Computed values

Formula, Symmetry, measured, Method, Remark, Result
CsHBrCl, No. 46, -, HSE06, -, calculated minimum direct band gap 5.86 eV
tetragonal perovskite CoBiO₃, -, -, "r2SCAN+U+rVV10 fit to orders, mean field", -, T_N^MF (total-energy mapping) 596 K
Ni₂MgCa₂, No. 127, -, r2SCAN, -, maximum local magnetic moment 0.11 μ_B; net magnetization 0.02 T; magnitude of the spin polarization at the Fermi level 13 %; FM stabilisation energy against the most favourable competing order 0.0 meV per magnetic atom
CrCoLi₂S₄, No. 12, -, r2SCAN, -, ρ 3.50 g cm⁻³; energy above the lowest-energy combination of other phases 22 meV/atom; atomization energy per atom 3.97 eV atom⁻¹
InBiO₃, No. 161, -, r2SCAN+U, -, enthalpy of formation -1.6 eV atom⁻¹
Cs2Mo3O10, C2/c, -, HSE06, -, calculated bandgap 5.1 eV
chalcopyrite GaLiTe₂, -, -, HSE06, -, net spin moment 0.0 μB per atom
Cr₂CuTe₂SeCl, No. 46, -, r2SCAN, -, ρ 5.39 g cm⁻³; energy above the lowest-energy combination of other phases 79 meV/atom; atomization energy per atom 3.37 eV atom⁻¹; DOS at the Fermi level 0.04 per eV per atom
Co₂Ag₃Cl₁₀, No. 148, -, r2SCAN+U, the magnetic order is undecided, maximum local magnetic moment 2.44 μ_B; FM stabilisation energy against the most favourable competing order 2 meV per magnetic atom
NiSb₂O₄, No. 135, -, r2SCAN+U+rVV10, -, enthalpy of formation -1.4 eV atom⁻¹
Hg₂SiTe₄, No. 82, -, HSE06, -, calculated bandgap 1.3 eV
SnNiGd, No. 62, volume = 20.76 Å³/atom (diffraction), PBE, -, volume per atom 21 Å³/atom